Computed values

[DFT-PBEsol] orthorhombic Al2PtCo (space group Imm2) (remark: doubtful: it includes the strain energy of another functional's geometry): ΔH_f = -0.74 eV atom⁻¹
[HSE06@PBE] rhombohedral MgO2 (space group R-3m): calculated E_g^dir = 4.476 eV [measured: MgO2 (Pa-3): optical gap = 4.41 eV (nanostructure, UV-Vis absorption)]
[MACE-MPA-0 (machine-learned potential)] TaRuO4 (space group P21/c), +1.2% uniaxial strain along [001]: atomic volume = 10.6 Å^3/atom
[DFT-r2SCAN] GaSb, +3% uniaxial deformation along [111]: lowest zone-centre optic mode frequency (negative when imaginary) = 211.9 cm^-1
[DFT-r2SCAN] NbGaTe2Se2, free-standing 2D crystal: mean density of states in a window of roughly ±0.2 eV centred on E_F = 0.384 states/eV per atom
[DFT (LDA)] MoCrBi4 (space group C2) (remark: doubtful: it includes the strain energy of another functional's geometry): ΔH_f = 0.47 eV atom⁻¹
[PBE0] BaTiO3 (space group Amm2), -1.2% biaxial strain in the (001) plane: calculated E_gap = 4.29 eV [measured: BaTiO3 (P4mm): band gap = 3.1 eV (undoped, approximate)]
[EAM (force field)] rhombohedral PtCoFe2 (space group R3m): atomic volume = 12.2 Å^3/atom
[SCAN] PtGe (space group P-3m1), on the lattice of SnGe: mean density of states in a window of roughly ±0.2 eV centred on E_F = 0.474 states/eV per atom
[DFT-r2SCAN] monoclinic Ga2AlInO6 (space group Cm), +1.2% uniaxial deformation along [100]: total energy per atom referenced to zero strain = 2.477 meV/atom, σ (uniaxial, tension positive) = 0.948 GPa
[DFT (LDA)] hexagonal CaZnGeBi2 (space group P-6m2): mean density of states in a window of roughly ±0.2 eV centred on E_F = 0.435 states/eV per atom
[DFT-HSE06] monoclinic AlB2N2As (space group Cm): calculated E_gap = 2.02 eV